DFT-LDA predicts that ReSSe (P-6m2) has a ΔEf of -0.3 eV/atom.
r²SCAN gives TaWGe2Si2 (No. 99) an average DOS within approximately ±0.2 eV of the Fermi level of 0.219 states/eV per atom.
GLLB-SC gives Pt2SnS6 (No. 164) (-1% (0001) biaxial strain) a theoretical VBM–CBM gap of 0.7 eV.
MACE-MPA-0 (machine-learned potential) predicts that CrTaN2 (No. 44) (remark: without LO-TO splitting) has a top zone-centre optical mode of 493 cm^-1.
EAM (force field) gives L10 iron platinum (No. 123) a volume per atom of 13 Å³ per atom. In the lab, FePt (P4/mmm) shows a volume of 13.80 Å³/atom (diffraction).
GGA-PBE gives SbNbAs2I2 (No. 44) (remark: doubtful: it includes the strain energy of another functional's geometry) a ΔEf of -0.2 eV/atom.
DFT-LDA gives Re3MoO12 (Cmmm) an average DOS within approximately ±0.4 eV of the Fermi level of 0.194 states/eV per atom.
r²SCAN predicts that Al8ZrBa (No. 12) (+3.6% [010] uniaxial strain) has a maximum first-shell bond length around aluminum of 3.285 angstrom and a mean transverse strain ε_trans of -1.059 %.